Calculated properties

Calculations on tetragonal NaAgB2Se4 in No. 97 with PET-OMat-S (machine-learned potential) yield an average volume per atom of 19.3 Å³ per atom.
Calculations on monoclinic ordered Ge0.25Si0.75O2 in No. 10 (under biaxial strain of +2% in the (001) plane) with rigid-ion Morse (force field) yield an average volume per atom of 8.8 Å³ per atom.
Calculations on Li2TaNbO6 in R3 (R3 order with 54% unlike pairs) with PBEsol yield an average volume per atom of 12.0 Å³ per atom.
Calculations on trigonal TiNbS3Se in No. 156 with LDA yield an average volume per atom of 18.6 Å³ per atom.
With PET-OMAD-S (machine-learned potential), we obtain for monoclinic TaMo7 in No. 12 (P = 8 GPa) an average volume per atom of 15.1 Å³ per atom.
Calculations on hexagonal ordered W0.25Mo0.75Se2 in No. 187 (under biaxial strain of +1.5% in the (0001) plane) with GFN1-xTB (tight binding) (remark: doubtful: it relaxed to a cell whose proportions differ from the given one's by over 8%) yield an average volume per atom of 20.3 Å³ per atom.
With PBEsol, we obtain for tetragonal ZrTaCu2 in No. 99 an average volume per atom of 15.6 Å³ per atom.
Calculations on tetragonal GeSi11 in No. 115 (under biaxial strain of +1.2% in the (001) plane) with r2SCAN yield an average volume per atom of 20.6 Å³ per atom.
Calculations on trigonal Sc4AlBN6 in No. 156 with PBEsol yield an average volume per atom of 12.3 Å³ per atom.
Calculations on GeTaCSn in P3m1 with PBEsol yield an average volume per atom of 18.0 Å³ per atom.
With PBEsol, we obtain for hexagonal Gd2In in No. 194 an average volume per atom of 27.6 Å³ per atom. Experiment gives it a volume of 28.57 Å³/atom (diffraction).
Calculations on trigonal Au2CuInSn in No. 156 (under biaxial strain of -3% in the (11-20) plane) with r2SCAN yield an average volume per atom of 19.6 Å³ per atom.
Calculations on orthorhombic Pd3Ru2PtSi3 in No. 38 with PBE yield an average volume per atom of 14.5 Å³ per atom.
With r²SCAN+rVV10, we obtain for hexagonal NbWS4 in No. 187 an average volume per atom of 18.9 Å³ per atom.
Calculations on ZrHf2NbN4 in Cmmm (+2.4% uniaxial strain along [010]) with MACE-MPA-0 (machine-learned potential) yield an average volume per atom of 11.8 Å³ per atom.
Calculations on tetragonal WReO6 in No. 139 with PBEsol yield an average volume per atom of 13.6 Å³ per atom.
With GFN1-xTB (tight binding), we obtain for orthorhombic Ti3CN2 in No. 65 an average volume per atom of 9.4 Å³ per atom.
Calculations on NbWMo2S8 in Pmm2 (-1% uniaxial strain along [100]) with PBE+D3(BJ) yield an average volume per atom of 17.4 Å³ per atom.
Calculations on argutite (GeO2) with PBE+U yield an average volume per atom of 9.7 Å³ per atom. Measurements on it find a volume of 9.26 Å³/atom (diffraction).
Calculations on galena (PbS) with r2SCAN yield an average volume per atom of 26.6 Å³ per atom. Experimentally, it has a volume of 26.15 Å³/atom (diffraction).
With PBEsol, we obtain for löllingite (FeAs2) an average volume per atom of 14.7 Å³ per atom. Measurements on it find a volume of 15.19 Å³/atom (diffraction).
With GFN1-xTB (tight binding), we obtain for trigonal ordered MoS1.5Se0.5 in No. 156 (remark: doubtful: it relaxed to a cell whose proportions differ from the given one's by over 8%) an average volume per atom of 18.5 Å³ per atom.
With PBEsol, we obtain for Al2CoCu in P4/mmm an average volume per atom of 12.1 Å³ per atom.
Calculations on trigonal Sn2GeTe3 in No. 164 (ε_[1-100] = +1.2%, uniaxial) with PBE yield an average volume per atom of 31.7 Å³ per atom.
With r2SCAN, we obtain for stannite-type Cu2FeSnSe4 an average volume per atom of 23.0 Å³ per atom.
With SevenNet-0 (machine-learned potential), we obtain for tetragonal CrFeHgZn in No. 99 (P = 8 GPa) (remark: not the ground state) an average volume per atom of 14.0 Å³ per atom.
Calculations on tetragonal Ba2ZnN2 in No. 139 with MACE-MPA-0 (machine-learned potential) yield an average volume per atom of 22.9 Å³ per atom. In experiments on it, the volume is 22.51 Å³/atom (diffraction).
Calculations on InAlN2 in R-3m with rev-vdW-DF2 yield an average volume per atom of 10.8 Å³ per atom.
Calculations on cubic Rb3Bi in No. 225 with PBE yield an average volume per atom of 47.8 Å³ per atom.
Calculations on rhombohedral PdAu in No. 166 (under biaxial strain of -0.5% in the (10-10) plane) with PBEsol yield an average volume per atom of 15.7 Å³ per atom.
Calculations on hexagonal MgZn2O3 in No. 186 (P = 3 GPa) with rigid-ion Morse (force field) yield an average volume per atom of 11.5 Å³ per atom.
With PW91, we obtain for ZrTiS4 in I-4m2 an average volume per atom of 22.5 Å³ per atom.